* S1 Se1 Ti1, atomically thin sheet, same cell size and shape as SnSSe: PBE+SOC (remark: doubtful) CBM depth below vacuum 5.35 eV
* ordered Ge0.125Si0.875 (I-42m, #121), same cell size and shape as SnSi7: GFN1-xTB (tight binding) Debye temperature from elastic constants 492.1 K
* TaTiO4 (Cmmm), -1.5% biaxial strain in the (100) plane: PBE mean atomic volume 11.2 Å3/atom
* Ni3 Pd1 (Pm-3m, #221), same cell size and shape as PdPt3: WC average DOS within approximately ±0.2 eV of the Fermi level 2.151 states/eV per atom, DOS spin polarization near EF -85.50 %, maximum site-projected spin moment 0.804 μB
* T′-Pr2CuO4 (I4/mmm, #139), under 10 GPa pressure: LAK average DOS within approximately ±0.2 eV of the Fermi level 0.394 states/eV per atom, DOS spin polarization near EF 82.21 %, maximum site-projected spin moment 1.692 μB [expt.: Pr2CuO4 (I4/mmm) at ambient pressure: ordered moment 0.4 μB (for Cu, neutron scattering)]
* LaBiAl2O6 (R32), +1% biaxial strain in the (0001) plane: r²SCAN+D3(BJ)-ATM calculated VBM–CBM gap 3.18 eV
* As1 Br1 V1 (Cmmm, #65), under 1 GPa pressure: MACE-MPA-0 (machine-learned potential) (remark: doubtful: it relaxed to a cell whose proportions differ from the given one's by over 8%) mean atomic volume 22.8 Å3/atom
* tetragonal perovskite BaTiO3, +2% (001) biaxial strain, out-of-plane dimension fixed: PBE E(ε) − E(0) 11.18 meV per atom, mean in-plane normal stress in the tension-positive convention 6.470 GPa
* B2 NiAl (Pm-3m), +1% uniaxial strain along [110]: PBE crystal density 5.842 g/cm3, average nearest-neighbor distance 2.502 Å, min. Ni–1NN distance 2.502 Å, maximum distance from Ni to its first-shell neighbors 2.518 Å, average lateral strain -0.250 % [expt.: unstrained NiAl (Pm-3m): density 5.86 g/cm³]
* NbGaBi (Cc): PET-OMat-S (machine-learned potential) mean atomic volume 22.1 Å3/atom
* Al3 O6 V1 (R3, #146), -3% (0001) biaxial strain: PBEsol magnetic moment per atom 0.20 μB/atom
* rock-salt TiC (Fm-3m, #225): r2SCAN mean atomic volume 10.2 Å3/atom [expt.: volume 10.13 Å³/atom (diffraction)]
* Ge1 Si2 (Cm, #8), under 6 GPa pressure: vdW-DF-cx calculated VBM–CBM gap 0.26 eV
* wurtzite CdO (P63mc): PBEsol (remark: without LO-TO splitting) ω_max(Γ) 436 cm-1 [expt.: CdO (rocksalt, Fm-3m): highest zone-centre phonon 262 cm⁻¹ (infrared measurements)]
* high quartz (SiO2), +0.5% (0001) biaxial strain: PBE E(ε) − E(0) 0.324 meV per atom, mean in-plane normal stress in the tension-positive convention 0.743 GPa
* CdMn2ZnTe4 (Cm), +2% biaxial strain in the (001) plane, other dimensions held: PBEsol calculated VBM–CBM gap 0.17 eV